Computed values

CoNiCu (space group P3m1), (11-20) surface, 4.9 Å film by DFT (PBE) → net moment 0.8 μB/atom
NbW2(100) slab (space group Fmmm), 6.4 Å thin film by DFT (PBEsol) → work function 3.7 eV
CdSnSbBi (space group R3m), Al substituting for Cd, 25% Al by DFT (r2SCAN) → density of states within about 0.4 eV of the Fermi level 0.182 states/eV per atom
HfPtSe2Te2, titanium atom occupying a hafnium lattice site in a sheet, sublattice concentration 1/6 by DFT (LDA) (remark: doubtful) → density of states within about 0.4 eV of the Fermi level 0.263 states/eV per atom
Al4SiO8 (space group C2/m) by rigid-ion Morse (force field) → volume 9 Å³/atom
AlFe (space group Pm-3m), (110) surface, 10.1 Å film by DFT (PBE) (remark: doubtful: it includes the strain energy of another functional's geometry) → surface energy 1.9 J/m2
PdSeS (space group P2_13) by LAK (remark: doubtful: it includes the strain energy of another functional's geometry) → energy of formation -0.2 eV/atom
ordered Hf1.5Zr1.5N2O3 (space group Cm) by MACE-MPA-0 (machine-learned potential) → shear modulus (Hill average) 75.25 GPa, Young's modulus (Hill average) 197.5 GPa, Poisson's ratio (Hill average) 0.312
niobium mononitride (NbN) (space group P-3m1), carbon atom occupying a nitrogen lattice site, sublattice concentration 1/18 by DFT (PBEsol) → substitution energy 1.9 eV
Zr2NbN3 (space group P-3m1), oxygen atom occupying a nitrogen lattice site (next to 6 Zr), sublattice concentration 1/12 by DFT (PBE) → density of states within about 0.4 eV of the Fermi level 0.367 states/eV per atom
PbSnSeTe (space group R3m), (11-20) surface, 6.6 Å film by DFT (PBEsol) → ionization energy 4.4 eV
ordered Mg0.25Zn0.75O (space group P3m1) by HSE06@PBE → calculated smallest direct gap 3.088 eV; vs experimental value: Mg0.25Zn0.75O (alloy, wurtzite, P63mc): band gap = 3.8 eV (film, 300 K, optical absorption)
NbV (space group Cmmm), (010) surface, 18.6 Å film by DFT (PBEsol) → work function 4.1 eV
NbWS2Se2 (space group P-6m2), nitrogen atom occupying a selenium lattice site, 25% N doping by DFT (LDA) → density of states within about 0.4 eV of the Fermi level 0.260 states/eV per atom
alumotantite (aluminium tantalate), (010) surface plane, 16.9 Å thin film by PBE0@PBE → calculated smallest direct gap 5.970 eV
HfTaSe4 (space group P2/m) by vdW-DF-cx → energy of formation -1.1 eV/atom